* ordered Cd₀.₂₅Hg₀.₂₅Zn₀.₅Te [P4̄2m]: GW (G0W0 from PBEsol) calculated smallest direct gap 1.038 eV
* ramsdellite-type TiO₂, at 10 GPa: rigid-ion Morse (force field) volume 10.6 Å³ per atom [lab value: TiO2 (Pnma) at ambient pressure: volume = 11.43 Å³/atom (diffraction)]
* SrZnOS [P63mc]: PET-MAD-S 1.6 (machine-learned potential) (remark: without LO-TO splitting) top optical phonon 597 cm⁻¹
* Zr₂WTaC₄ [P2/m]: PET-OMat-S (machine-learned potential) volume 11.8 Å³ per atom
* ordered W₁.₅Mo₁.₅Pt [P4̄m2]: PET-OMat-S (machine-learned potential) elastic constant C44 157.9 GPa, Poisson's ratio (Hill average) 0.338, longitudinal speed of sound in a polycrystal 4.881 km/s, transverse speed of sound in a polycrystal 2.412 km/s, elastic Debye temperature 321.8 K
* BaWAs3 [C2/m], at 4.5 GPa: r2SCAN+SOC density of states within about 0.2 eV of the Fermi level 0.316 states/eV per atom
* Mg2Ti2Pd [I4/mmm]: DFT-HSE06 (remark: without LO-TO splitting) top optical phonon 258 cm⁻¹
* Al2GaB6 [R-3m]: r2SCAN+rVV10 energy of formation 0.11 eV per atom
* SnGaMn [I4mm]: HISS calculated band gap 0.00 eV
* Ti₂C [Cmcm], on the lattice of Ti2O: HISS density of states within about 0.2 eV of the Fermi level 0.374 states/eV per atom
* Bi₂Ni₂LaBa [P3̄m1]: DFT-PBEsol volume 26.4 Å³ per atom
* Bi₂MgSrK₂ [P4̄m2]: DFT-PBEsol lowest optical phonon at the zone centre (negative if imaginary) 46.79 cm⁻¹
* Mo₃Nb [P4₂/mmc]: optB88-vdW density of states within about 0.2 eV of the Fermi level 0.769 states/eV per atom
* ordered LaRuSi₀.₇₅Ge₀.₂₅ [I4mm]: rev-vdW-DF2 density of states within about 0.4 eV of the Fermi level 0.684 states/eV per atom
* BaHN [Cmcm]: WC calculated band gap 1.18 eV
* Zn₂Ni₃Cr [P4/mmm], on the lattice of MoNi3Zn2: DFT-HSE06 density of states within about 0.2 eV of the Fermi level 0.511 states/eV per atom
* Au₂RbPSe₄ [I222], at 1.5 GPa: DFT-PBEsol volume 26.0 Å³ per atom
* HgPbSnO₂Cl₂ [Cm]: DFT-HSE06 calculated smallest direct gap 2.992 eV
* MgCa₂Ba [P4/mmm]: DFT (LDA) volume 36.1 Å³ per atom
* Sc2ZrGa [Pmm2]: HISS density of states within about 0.2 eV of the Fermi level 0.470 states/eV per atom, mean Fermi velocity 3.576 10⁵ m/s
* Ag2ZnSnS4 [I-42m]: DFT-r2SCAN volume 22.9 Å³ per atom
* Hf2TiSe4S2 [P-1]: r2SCAN+D3(BJ) energy of formation -1.56 eV per atom
* LiY₄LaS₈ [I4̄]: MACE-MPA-0 (machine-learned potential) volume 21.2 Å³ per atom
* HgCd3ZnTe5 [R3m]: DFT-r2SCAN mean electron mass 0.06 electron masses